Computed values

Ni4Nb2O9 [Pbcn] | r2SCAN+rVV10 | cell volume per atom 10.4 A^3/atom [experiment: volume 10.57 Å³/atom (diffraction)]
InTi4Se8 [R-3m] | r2SCAN+rVV10 | rigidity modulus 27 GPa | modulus of elasticity 64 GPa
(10-10)-oriented Cu<sub>2</sub>HfGa surface [P6<sub>3</sub>/mmc] | DFT-r2SCAN | work function 4.72 eV
La<sub>3</sub>BiO<sub>7</sub> [Cmcm] | DFT-HSE06 | calculated direct gap E<sub>g</sub>^dir 3.02 eV
Na24Er7InBr48 [P-1] | DFT-HSE06 (remark: 4f levels left out) | calculated E<sub>gap</sub> 4.20 eV
(0001)-oriented NbAu<sub>2</sub> surface [P6/mmm] | DFT-r2SCAN | surface energy γ 1.63 J/m^2
Ra<sub>2</sub>As<sub>2</sub>O<sub>7</sub> [P-1] | DFT-r2SCAN | calculated density 6.07 g cm⁻³ | E<sub>compound</sub> − E<sub>competing</sub> phases -8 meV/atom | E<sub>coh</sub> per atom 4.82 eV atom⁻¹
ScNbN<sub>2</sub> [P6<sub>3</sub>/mmc] | r2SCANh | calculated direct gap E<sub>g</sub>^dir 0.44 eV | bandgap calculated with spin–orbit coupling (SOC) 0.39 eV | calculated density 6.42 g cm⁻³ | E<sub>compound</sub> − E<sub>competing</sub> phases -116 meV/atom